{"formula": "chalcopyrite CuGaSe2", "sg": "I-42d", "xc": "r²SCAN", "lattice constant a [Å]": 5.610, "lattice constant c [Å]": 11.10, "density [g/cm³]": 5.536, "mean distance to the nearest neighbour [Å]": 2.415, "shortest distance between two atoms [Å]": 2.409, "measured": "a = 5.618 Å, density 5.56 g/cm³ (chalcopyrite)"}
{"formula": "ordered In₀.₅Al₀.₅N", "sg": "R3m", "case": "arsenic at the nitrogen position (next to 1 Al and 3 In), 1-in-16 replacement", "xc": "GGA-PBEsol", "calculated gap between filled and empty levels [eV]": 0.000}
{"formula": "stannite Cu2HgSnSe4", "sg": "I-42m", "xc": "r2SCAN50", "calculated widest gap near the Fermi level [eV]": 2.951, "calculated gap between filled and empty levels [eV]": 2.951, "measured": "band gap 0.17 eV (stannite, 300 K, direct)"}
{"formula": "RbTlZn2Sb2", "sg": "P-3m1", "case": "(11-20) surface, 4.5 Å film", "xc": "r²SCAN", "ionization potential [eV]": 4.16}
{"formula": "scandium monoxide", "sg": "R3̄m", "xc": "HSE", "calculated widest gap near the Fermi level [eV]": 0.617}
{"formula": "W₈SiSe₁₅", "sg": "P3m1", "xc": "HISS", "calculated widest gap near the Fermi level [eV]": 0.613, "calculated gap between filled and empty levels [eV]": 0.613}
{"formula": "TiTa2Se4", "sg": "C2/m", "xc": "PET-OMat-S (machine-learned potential)", "shear modulus (Hill average) [GPa]": 54.49, "Young's modulus (Hill average) [GPa]": 135.9, "Poisson's ratio (Hill average)": 0.247, "longitudinal speed of sound in a polycrystal [km/s]": 4.317, "transverse speed of sound in a polycrystal [km/s]": 2.502, "elastic Debye temperature [K]": 305.7}
{"formula": "Cu5Au3In", "sg": "Imm2", "xc": "DFT-LDA", "calculated band gap [eV]": 0.00}
{"formula": "CsTlTcFCl5", "sg": "Imm2", "xc": "r²SCAN", "formation energy [eV/atom]": -1.45}
{"formula": "YF3", "sg": "P-3c1", "case": "(0001) surface, 10.4 Å film", "xc": "SCAN+rVV10", "calculated smallest direct gap [eV]": 8.117}
{"formula": "MgAuF₅", "sg": "P1̄", "case": "neutral fluorine-site vacancy (site 1 of 3), supercell of 28 atoms", "xc": "DSH", "calculated gap between filled and empty levels [eV]": 5.020, "net spin moment of the cell [μB]": 1, "largest spin moment on one atom [μB]": 0.701}
{"formula": "Ca2MgZnBi4", "sg": "I-4m2", "case": "neutral O interstitial, 32-atom cell", "xc": "r2SCAN+rVV10", "density of states within about 0.4 eV of the Fermi level [states/eV per atom]": 0.171}
{"formula": "titanium orthosilicate(100)", "sg": "P4̄2₁m", "case": "10.9 Å thick", "xc": "HSE", "electron affinity [eV]": 5.16}
{"formula": "TaNi₆Ga", "sg": "P4/mmm", "case": "tungsten at the tantalum position, 1-in-4 replacement", "xc": "mBEEF", "remark": "doubtful: the average over energy may be far from the value at the Fermi level itself, and can even change the other way", "density of states within about 0.4 eV of the Fermi level [states/eV per atom]": 0.452}
{"formula": "ordered AlP₀.₄Sb₀.₆(112̄0)", "sg": "R3m", "case": "8.3 Å thick", "xc": "rMS-RPBEl", "calculated band gap [eV]": 1.07}
{"formula": "CaCuBi(010)", "sg": "Pnma", "case": "9.2 Å thick", "xc": "HSE", "calculated band gap [eV]": 0.28}